Simulation summary

Mo4S5Te3 [Pm, no. 6], +2% [010] uniaxial strain by PBE+D3(BJ) => longest distance from Te to its first shell of neighbours 2.711 Å, mean transverse strain -0.374 %
KAlSTe [Pmm2, no. 25] by PBE => density of states within about 0.2 eV of the Fermi level 0.037 states/eV per atom
AgCuN [P-6m2, no. 187] by PBEsol => density 7.804 g/cm³, mean distance to the nearest neighbour 1.969 Å, lattice constant a 3.260 Å, lattice constant c 4.287 Å, shortest distance from Ag to another atom 2.143 Å
ZnCu3S4 [P4mm, no. 99] by rev-vdW-DF2 => formation energy -0.09 eV per atom
Mo3NbS8 [P-6m2, no. 187] by r²SCAN+D3(BJ) => volume 18.2 Å³ per atom
MgRuO3 [R-3] by SevenNet-l3i5 (machine-learned potential) => elastic constant C44 63.68 GPa, Poisson's ratio (Hill average) 0.364, longitudinal speed of sound in a polycrystal 6.351 km/s, transverse speed of sound in a polycrystal 2.933 km/s, elastic Debye temperature 444.8 K
Mn3Ir [P63/mmc], +2.4% biaxial strain in the (10-10) plane by PBE => volume 12.0 Å³ per atom
Fe2CoPd2 [I4mm, no. 107] by PBEsol (remark: doubtful) => formation energy 0.00 eV per atom
CoCuZn4Hg4 [Cmm2, no. 35], ε = -3.6% along [100], all other strain components zero by PBE => mean distance to the nearest neighbour 2.488 Å, shortest distance from Cu to its first shell of neighbours 2.415 Å, longest distance from Cu to its first shell of neighbours 2.752 Å
InB4Sb5 [R3m] by PET-OMAD-S (machine-learned potential) (remark: without LO-TO splitting) => highest zone-center phonon 610 cm⁻¹
MnP-type iron arsenide [Pnma, no. 62], -1.6% isotropic strain within the (001) plane by PBEsol => volume 12.7 Å³ per atom; vs experiment: unstrained FeAs (Pnma): volume 13.81 Å³/atom (diffraction)
NaYF4 [R-3m] by rVV10 => lowest optical phonon at the zone centre (negative if imaginary) 106.5 cm⁻¹
hafnium titanate [P-4m2, no. 115], in the HfZrO4 lattice by optB88-vdW => lowest optical phonon at the zone centre (negative if imaginary) -167.4 cm⁻¹
Cd5SeTe4 [R3m, no. 160], -1.6% isotropic strain within the (0001) plane by PBEsol => lattice constant a 4.465 Å, lattice constant c 56.25 Å, density 5.906 g/cm³, mean distance to the nearest neighbour 2.741 Å, shortest distance from Te to its first shell of neighbours 2.778 Å, longest distance from Te to its first shell of neighbours 2.811 Å
Ti2NiCN2 [P3m1, no. 156] by PBEsol => lattice constant a 2.999 Å, lattice constant c 7.536 Å, density 5.499 g/cm³, mean distance to the nearest neighbour 1.980 Å
Mg2CoAg [P4/mmm] by PET-OMat-S (machine-learned potential) => bulk modulus 75 GPa